MgIn2Se4 in P-42m
functional: PET-OMAD-S (machine-learned potential)
directionally averaged lattice thermal conductivity κL at room temperature: 4.213 W/(m·K)
lattice thermal conductivity κ⊥ (normal to c) at room temperature: 4.813 W/(m·K)
phonon thermal conductivity along the c-axis at room temperature: 3.013 W/(m·K)
Tr(κL)/3 at room temperature with zero isotopic mass variance: 4.276 W/(m·K)

1T-tin diselenide in P-3m1, no. 164
functional: PET-OMAD-S+D3(BJ) (machine-learned potential)
remark: doubtful: it relaxed to a cell whose proportions differ from the given one's by over 8%
directionally averaged lattice thermal conductivity κL at room temperature: 5.989 W/(m·K)
lattice thermal conductivity κ⊥ (normal to c) at room temperature: 7.803 W/(m·K)
phonon thermal conductivity along the c-axis at room temperature: 2.363 W/(m·K)
Tr(κL)/3 at room temperature with zero isotopic mass variance: 6.177 W/(m·K)
experiment: thermal conductivity 0.9 W/(m K) (single crystal, along c, 300 K, laser flash), thermal conductivity 6.9 W/(m K) (single crystal, in the basal plane, 300 K, laser flash)

orthorhombic LuCuSe2 in Pnma, no. 62
functional: PET-OMat-S (machine-learned potential)
directionally averaged lattice thermal conductivity κL at room temperature: 0.987 W/(m·K)
Tr(κL)/3 at room temperature with zero isotopic mass variance: 0.988 W/(m·K)

MgZn3O4 in P-43m, at 2 GPa
functional: r²SCAN
directionally averaged lattice thermal conductivity κL at room temperature: 33.13 W/(m·K)
Tr(κL)/3 at room temperature with zero isotopic mass variance: 36.18 W/(m·K)